intermetallic Mn₂PtSn in F4̄3m, cubic by PET-OMat-S (machine-learned potential) (remark: not the ground state; without LO-TO splitting) => highest-frequency Γ mode without LO–TO splitting 188 cm-1
Y₄VP₂Se in P2/m, monoclinic by MACE-MPA-0 (machine-learned potential) (remark: without LO-TO splitting) => highest-frequency Γ mode without LO–TO splitting 280 cm-1
delafossite CuInO₂, strained +3.6% in shear between [0001] and [11̄00] by SevenNet-0 (machine-learned potential) (remark: without LO-TO splitting) => highest-frequency Γ mode without LO–TO splitting 642 cm-1; vs experiment: unstrained CuInO2 (3-layer polytype, R-3m): highest zone-centre phonon 678 cm⁻¹ (powder, Raman)
ordered Ge₀.₄Si₀.₆ in P6₃/mmc, hexagonal by PET-OMat-S (machine-learned potential) (remark: without LO-TO splitting) => highest-frequency Γ mode without LO–TO splitting 384 cm-1
Ta3CrMo2 in P4/mmm by r2SCAN (remark: without LO-TO splitting) => highest-frequency Γ mode without LO–TO splitting 269 cm-1
ordered PbSi₀.₂₅Ge₀.₇₅ in P3m1, trigonal, lattice parameters set to Sn₄SiGe₃ values by r2SCAN (remark: without LO-TO splitting) => highest-frequency Γ mode without LO–TO splitting 376 cm-1
ordered In₀.₅Ga₀.₅Sb in P3m1, trigonal by r2SCAN (remark: without LO-TO splitting) => highest-frequency Γ mode without LO–TO splitting 207 cm-1
Ra₃Sr₃Se₂O₄ in P1̄, triclinic by r2SCAN (remark: without LO-TO splitting) => highest-frequency Γ mode without LO–TO splitting 416 cm-1
Pb4SnS4Se in R-3m, +2% biaxial strain in the (0001) plane, other dimensions held by PBEsol (remark: without LO-TO splitting) => highest-frequency Γ mode without LO–TO splitting 217 cm-1
AgGaTe₂O₈ in C2/m, monoclinic by PBEsol (remark: without LO-TO splitting) => highest-frequency Γ mode without LO–TO splitting 801 cm-1
ZrSn₂S₄Se₂ in P3m1, trigonal, 1 GPa by HSE06+D3(BJ) (remark: without LO-TO splitting) => highest-frequency Γ mode without LO–TO splitting 369 cm-1
SrAg₂PbS₄ (strontium silver lead sulfide) in I4̄2m, tetragonal, under uniaxial strain of -0.75% in the [100] direction by r2SCAN (remark: without LO-TO splitting) => highest-frequency Γ mode without LO–TO splitting 307 cm-1
SrBi₂O₄ (strontium bismuth oxide) in C2/m, monoclinic, ε_biax = -1.5% in the (100) plane by r2SCAN+D3(BJ) (remark: without LO-TO splitting) => highest-frequency Γ mode without LO–TO splitting 675 cm-1
NiAuAg2 in R3m by EAM (force field) (remark: without LO-TO splitting) => highest-frequency Γ mode without LO–TO splitting 210 cm-1
GeSc₂Te₄ in R3̄m, rhombohedral, ε_biax = +0.5% in the (0001) plane by rVV10 (remark: without LO-TO splitting) => highest-frequency Γ mode without LO–TO splitting 229 cm-1
half-Heusler NaCdAs by MACE-MPA-0 (machine-learned potential) (remark: without LO-TO splitting) => highest-frequency Γ mode without LO–TO splitting 190 cm-1
HgZn3S2Se2 in Pm by SOGGA (remark: without LO-TO splitting) => highest-frequency Γ mode without LO–TO splitting 323 cm-1
GaAl3P3Sb in Pmm2 by PET-OMAD-S (machine-learned potential) (remark: without LO-TO splitting) => highest-frequency Γ mode without LO–TO splitting 427 cm-1
intermetallic In₄Bi in P3̄m1, trigonal, under uniaxial strain of +0.8% in the [11̄00] direction by r2SCAN (remark: without LO-TO splitting) => highest-frequency Γ mode without LO–TO splitting 112 cm-1
Hg2Zn3S2Te3 in R3m, +1% biaxial strain in the (10-10) plane, other dimensions held by PET-OMat-S (machine-learned potential) (remark: without LO-TO splitting) => highest-frequency Γ mode without LO–TO splitting 291 cm-1
MgCu₂Se₂ (magnesium copper selenide) in P3̄m1, trigonal by HISS+SOC (remark: without LO-TO splitting) => highest-frequency Γ mode without LO–TO splitting 244 cm-1
ScRuCo₂C (scandium ruthenium cobalt carbide) in P4/mmm, tetragonal, ε_biax = +1% in the (001) plane by PET-OMat-S (machine-learned potential) (remark: without LO-TO splitting) => highest-frequency Γ mode without LO–TO splitting 565 cm-1
BaMgTe2 in Cmcm by PET-OMat-S (machine-learned potential) (remark: without LO-TO splitting) => highest-frequency Γ mode without LO–TO splitting 271 cm-1
Nb₃WS₈ (niobium tungsten sulfide) in C2/m, monoclinic by HSE06+D3(BJ) (remark: without LO-TO splitting) => highest-frequency Γ mode without LO–TO splitting 440 cm-1
cinnabar CdTe in P3121, +2.4% biaxial strain in the (10-10) plane by LDA (remark: without LO-TO splitting) => highest-frequency Γ mode without LO–TO splitting 165 cm-1; vs experiment: unstrained CdTe (F-43m): highest zone-centre phonon 141 cm⁻¹ (Raman scattering)
SrTeF₆ in Fm3̄m, cubic by r2SCAN (remark: without LO-TO splitting) => highest-frequency Γ mode without LO–TO splitting 568 cm-1
AgSbO₂ in C2/c, monoclinic by r2SCAN (remark: without LO-TO splitting) => highest-frequency Γ mode without LO–TO splitting 640 cm-1
KZn₂BO₃Cl₂ in R32, rhombohedral, ε_biax = -0.75% in the (0001) plane by HSE06 (remark: without LO-TO splitting) => highest-frequency Γ mode without LO–TO splitting 1297 cm-1
PtSSe in R3̄m, rhombohedral, strained +3.6% in shear between [11̄00] and [0001] by r2SCAN+D3(BJ) (remark: without LO-TO splitting) => highest-frequency Γ mode without LO–TO splitting 336 cm-1
In₄BiSb₃ (indium bismuth antimonide) in I4mm, tetragonal, 2 GPa by LDA (remark: without LO-TO splitting) => highest-frequency Γ mode without LO–TO splitting 150 cm-1
intermetallic NbAu₄ in I4/m, tetragonal, under uniaxial strain of -2.4% in the [001] direction by HSE06 (remark: without LO-TO splitting) => highest-frequency Γ mode without LO–TO splitting 164 cm-1
Ca4PBr5 in C2/m by PET-OMat-S (machine-learned potential) (remark: without LO-TO splitting) => highest-frequency Γ mode without LO–TO splitting 270 cm-1